Calculated properties

## rock-salt InSe (Fm-3m), (001) surface, 8.7 Å film
vdW-DF-cx results
workfunction: 4.47 eV
experiment: InSe (R3m): work function 4.5 eV ((001) face, XPS secondary-electron cutoff)

## AgAlSnTe4 (I-4), neutral Te vacancy, 35-atom cell, from the pure elements
r²SCAN results
remark: doubtful: it includes the strain energy of another functional's geometry
E_form: 1.60 eV

## TiHfCN (P4/mmm), (110) surface, 8.8 Å film
GGA-PBEsol results
DOS within ~0.2 eV of E_F: 0.239 states/eV per atom

## Mg3VRh4 (R-3m), (10-10) surface, 3.7 Å film
rev-vdW-DF2 results
workfunction: 3.97 eV

## NiPbSn₂Sr (Imm2)
GGA-PBEsol results
heat of formation: -0.41 eV/atom

## CrN₃U₂ (Immm), (010)-oriented surface, 3.7 Å film
GGA-PBEsol results
surface energy γ: 2.29 J m-2

## Cr₂NbS₆ (C2/m)
rev-vdW-DF2 results
DOS within ~0.4 eV of E_F: 0.529 states/eV per atom
spin polarisation in the vicinity of the Fermi level: 40.60 %
largest atomic spin magnetic moment: 2.339 Bohr magnetons

## MnFeGa12 (Amm2), neutral Ga vacancy (next to 1 Fe, 9 Ga and 1 Mn), 28-atom cell
r²SCAN results
remark: doubtful: a label or description may not fit the structure that was computed
mean outward NN displacement Δr around the defect: -0.262 Å

## Ca₃In₁₂Mg (P4/mmm), neutral magnesium-on-calcium antisite defect (Mg_Ca) (site 1 of 2), 32-atom cell
GGA-PBEsol results
DOS within ~0.4 eV of E_F: 0.473 states/eV per atom

## BrHK₂S (P2₁/m), (010)-oriented surface, 12.0 Å film
HSE results
calculated smallest valence-to-conduction band gap at the same k-point: 4.066 eV

## CrS₃Th (Pnma), (001)-oriented surface, 8.8 Å film
HSE results
remark: not the ground state; doubtful: it includes the strain energy of another functional's geometry
surface energy γ: 0.57 J m-2

## TiMoSeTe3 (P3m1), neutral Ti vacancy (site 2 of 2), 36-atom cell, from the pure elements
HSE results
remark: doubtful: it includes the strain energy of another functional's geometry
E_form: 3.87 eV

## CaPt₈Y₃ (P3m1), neutral yttrium-on-platinum antisite defect (Y_Pt) (site 4 of 4), 36-atom cell
HSE results
DOS within ~0.4 eV of E_F: 0.433 states/eV per atom

## InNiTiZn (F-43m), (110)-oriented surface, 8.7 Å film
r²SCAN results
workfunction: 4.61 eV

## Al₂As₃B (Imm2), (100)-oriented surface, 11.2 Å film
HSE results
E_vac − E_CBM: 4.16 eV

## BaSn3 (I4/mmm)
GGA-PBEsol results
heat of formation: -0.52 eV/atom
experiment: BaSn3 (P63/mmc): formation enthalpy -189 kJ/mol, or -0.49 eV/atom (relative to gray tin)